hybrid DFT (HSE06) predicts that Zn6SeSTe4 (I222, no. 23) (remark: without LO-TO splitting) has a highest Γ-point phonon frequency of 262 cm-1. DFT (r2SCAN) gives HgIn4P4Se (R3m, no. 160) (remark: without LO-TO splitting) a highest Γ-point phonon frequency of 328 cm-1. DFT-LDA predicts that 2H-tin disulfide (P-3m1, no. 164) ((10-10) in-plane biaxial strain of -1.6%) (remark: without LO-TO splitting) has a highest Γ-point phonon frequency of 340 cm-1. When unstrained SnS2 (P-3m1) is measured, the highest zone-centre phonon is 339 cm⁻¹ (single crystal, room-temperature far-infrared reflectivity). DFT (r2SCAN) gives CdHgZn2S4 (P-42m, no. 111) ([110]–[001] shear strain: +3.6%) (remark: without LO-TO splitting) a highest Γ-point phonon frequency of 306 cm-1. SevenNet-l3i5 (machine-learned potential) gives CaYZn (I4mm, no. 107) (remark: without LO-TO splitting) a highest Γ-point phonon frequency of 139 cm-1. SOGGA predicts that SnTaAsO6 (P312, no. 149) (remark: without LO-TO splitting) has a highest Γ-point phonon frequency of 764 cm-1. MACE-MPA-0 (machine-learned potential) gives LaZrPd2 (P4/mmm, no. 123) (remark: without LO-TO splitting) a highest Γ-point phonon frequency of 130 cm-1. PBEsol+D3(BJ) gives BeZn3Te4 (P-43m, no. 215) ((111) biaxial strain, ε_∥ = +1.5%, ε_⊥ = 0) (remark: without LO-TO splitting) a highest Γ-point phonon frequency of 438 cm-1.